DFT results

At the r2SCAN level, Ca3Y2Si3O12 in Pnma shows a calculated energy band gap of 5.4 eV. At the HSE06 level, Hg3CdS4 in No. 121 shows a calculated energy band gap of 0.8 eV. At the HSE06 level, Ba3Lu2O7 in No. 139 shows a calculated energy band gap of 0.0 eV. At the HSE06 level, CuMg2AlTe4 in No. 121 shows a calculated energy band gap of 2.5 eV. At the HSE06 level, Mg3Hg12NiSe16 in No. 42 shows a calculated energy band gap of 0.7 eV. According to r2SCANh, Si19Te8 in No. 161 has a calculated energy band gap of 1.6 eV. According to r2SCAN+rVV10, Sc2Sb in No. 129 has a calculated energy band gap of 0.0 eV. According to HSE06, Bi31CrO32Se16 in No. 35 has a calculated energy band gap of 1.2 eV. According to r2SCAN+rVV10, Rb2MgO2 in No. 72 has a calculated energy band gap of 3.2 eV. At the r2SCANh level, zinc-blende ZnS in F-43m shows a calculated energy band gap of 3.4 eV. Experimentally, it has a band gap of 3.7 eV (295 K, optical transmission). At the r2SCAN level, TiMnSn4 in No. 180 shows a calculated energy band gap of 0.0 eV. According to r2SCAN, Ag2CdO4 in No. 141 has a calculated energy band gap of 0.8 eV. At the HSE06 level, La3Ir2B2N3 in No. 139 shows a calculated energy band gap of 0.0 eV. According to HSE06, Ca3PbSe4 in No. 166 has a calculated energy band gap of 2.5 eV. According to HSE06, Ca4Zr3TiO12 in No. 2 has a calculated energy band gap of 4.6 eV. At the r2SCAN level, Li5Cu2Ge2 in P-3m1 shows a calculated energy band gap of 0.0 eV.